Calculations on Ga<sub>2</sub>InRu in P4<sub>2</sub>nm with r²SCAN+rVV10 yield an E<sub>form</sub> of -0.29 eV atom⁻¹.

Calculations on Sc<sub>4</sub>Ga<sub>4</sub>Ti<sub>7</sub>GeNb<sub>4</sub>Sb<sub>4</sub>O<sub>48</sub> in Cm with r2SCAN yield an E<sub>form</sub> of -2.73 eV atom⁻¹.

With r2SCAN, we obtain for Pt<sub>3</sub>ZnO<sub>7</sub> in R-3 an E<sub>form</sub> of -0.77 eV atom⁻¹.

Calculations on TaTi<sub>4</sub>N<sub>5</sub> in P6<sub>3</sub>/mmc with r2SCAN yield an E<sub>form</sub> of -1.81 eV atom⁻¹.

Calculations on ScYTe<sub>2</sub>SeS in P1 with r2SCAN yield an E<sub>form</sub> of -1.56 eV atom⁻¹.

Calculations on γ′-gallium selenide with HSE06+D3 yield an E<sub>form</sub> of -0.67 eV atom⁻¹. Experimentally, GaSe (phase not stated) has a formation enthalpy of -161.2 kJ/mol.

Calculations on ordered Ba<sub>0.5</sub>Sr<sub>1.5</sub>PdO<sub>3</sub> in Pmm2 with r2SCAN yield an E<sub>form</sub> of -2.25 eV atom⁻¹.

Calculations on In<sub>2</sub>Zn<sub>2</sub>Pd<sub>5</sub> in P-3m1 with r2SCAN yield an E<sub>form</sub> of -0.49 eV atom⁻¹.

With r2SCAN, we obtain for Ni<sub>3</sub>MnTi<sub>2</sub>Sb<sub>3</sub> in Amm2 an E<sub>form</sub> of -0.34 eV atom⁻¹.

Calculations on TaCs₃Te₂S₂ in Pnma, no. 62 with r²SCAN+rVV10 yield an E<sub>form</sub> of -1.30 eV atom⁻¹.

Calculations on chalcopyrite CuGaSe2 in I-42d with r2SCAN yield an E<sub>form</sub> of -0.57 eV atom⁻¹. In experiments on it, the formation enthalpy is -316.6 kJ/mol.

Calculations on Ga<sub>2</sub>ZnGeP<sub>4</sub> in I-4 with r2SCAN yield an E<sub>form</sub> of -0.40 eV atom⁻¹.

With r2SCAN, we obtain for V<sub>2</sub>Ga<sub>4</sub>O<sub>11</sub> in P2<sub>1</sub>3 an E<sub>form</sub> of -2.12 eV atom⁻¹.

With r2SCAN, we obtain for Ir<sub>7</sub>Sc<sub>4</sub>As<sub>6</sub> in Im-3m an E<sub>form</sub> of -0.84 eV atom⁻¹.

With r2SCAN, we obtain for Ta<sub>3</sub>Ti in C2/m an E<sub>form</sub> of 0.04 eV atom⁻¹.

With r2SCAN, we obtain for L12 GaFe<sub>3</sub> an E<sub>form</sub> of -0.12 eV atom⁻¹.

Calculations on Cs4Zn2SnGeTe8 in P-1 with r²SCAN+rVV10 yield an E<sub>form</sub> of -0.78 eV atom⁻¹.

With PBEsol, we obtain for ScCoB2 in Cmcm an E<sub>form</sub> of -0.71 eV atom⁻¹.

Calculations on ZnGeTeO<sub>6</sub> in P312 with r2SCAN yield an E<sub>form</sub> of -1.45 eV atom⁻¹.

Calculations on WC-type osmium monoboride (no spin) with r2SCAN yield an E<sub>form</sub> of -0.27 eV atom⁻¹.

With r²SCAN+rVV10, we obtain for AgNa<sub>5</sub>P<sub>6</sub>O<sub>18</sub> in P1 an E<sub>form</sub> of -2.32 eV atom⁻¹.

With r2SCAN, we obtain for Sn<sub>7</sub>Ba<sub>4</sub>K<sub>2</sub>Sb<sub>2</sub>O<sub>24</sub> in C2/m an E<sub>form</sub> of -2.10 eV atom⁻¹.

With HSE06, we obtain for Cu2SiO3 in Cmcm an E<sub>form</sub> of -1.65 eV atom⁻¹.

With r2SCAN, we obtain for Ti<sub>2</sub>CS MAX phase an E<sub>form</sub> of -1.43 eV atom⁻¹.

Calculations on Ga2AlAs3 in C2 with HSEsol yield an E<sub>form</sub> of -0.50 eV atom⁻¹.

Calculations on Au<sub>2</sub>Bi<sub>4</sub>O<sub>9</sub> in P-42<sub>1</sub>c with HSE06 yield an E<sub>form</sub> of -0.75 eV atom⁻¹.

With HSE06, we obtain for rhombohedral LaFeO3 in R-3c an E<sub>form</sub> of -2.73 eV atom⁻¹. As measured, LaFeO3 (Pnma) has a formation enthalpy of -1374 kJ/mol (298 K).

With r2SCAN, we obtain for LaMo<sub>6</sub>S<sub>8</sub> (lanthanum molybdenum sulfide) in R-3 an E<sub>form</sub> of -1.12 eV atom⁻¹.

With r2SCAN, we obtain for WTi<sub>5</sub>O<sub>13</sub> in P-1 an E<sub>form</sub> of -3.09 eV atom⁻¹.

Calculations on In<sub>2</sub>Si<sub>2</sub>O<sub>7</sub> (indium disilicate) in C2/m with HSE06 yield an E<sub>form</sub> of -2.35 eV atom⁻¹.

With r²SCAN+rVV10, we obtain for LiInSe<sub>2</sub> (lithium indium diselenide) in Fd-3m an E<sub>form</sub> of -0.99 eV atom⁻¹.

With r2SCAN, we obtain for Cu<sub>2</sub>Te (copper(I) telluride) in Pmmn an E<sub>form</sub> of 0.01 eV atom⁻¹. Experiment gives Cu2Te (phase not stated) a formation enthalpy of -10 kcal/mol (298 K).